Computed values

O'3-NaNiO2 in C2/m, transition: Néel; HSE06 fit to orders; Weiss temperature θ from exchange constants fitted to HSE06 spin-configuration energies 0.0 K; vs lab value: Curie-Weiss temperature 36 K (from the magnetic susceptibility, on a powder)
orthorhombic erbium manganite, transition: Curie; HSE06 fit to orders; Weiss temperature θ from exchange constants fitted to HSE06 spin-configuration energies 17 K; vs lab value: ErMnO3 (hexagonal, P63cm): Curie-Weiss temperature -10.5 K (rare-earth sublattice, Curie-Weiss fit below the Mn Néel temperature TN1)
holmium manganite in Pnma, transition: Curie; HSE06 fit to orders; Weiss temperature θ from exchange constants fitted to HSE06 spin-configuration energies 23 K; vs lab value: Curie-Weiss temperature -23 K (orthorhombic, magnetic susceptibility)